Computed values

We ran vdW-DF-cx on cubic cobalt antimonide (Co3Sb) (space group #221) and found that its energy of formation is 0.14 eV/atom.

When body-centered cubic Al (at p = 5 GPa) is calculated with EAM (force field), the volume is 14.7 Å³/atom. When Al (Fm-3m) at ambient pressure is measured, the volume is 16.41 Å³/atom (diffraction).

When Ti3GaC2 (space group P63/mmc) is calculated with DFT-PBEsol, the volume is 12.2 Å³/atom.

We ran DFT (r2SCAN) on triclinic Mn-Co-Pd-Ni compound MnCoPd2Ni8 (space group #2) and found that its lattice constant a is 5.156 Å, its lattice constant b is 5.598 Å, its lattice constant c is 5.731 Å, its density is 9.459 g/cm³, its mean distance to the nearest neighbour is 2.467 Å and its shortest distance from Pd to its first shell of neighbours is 2.542 Å.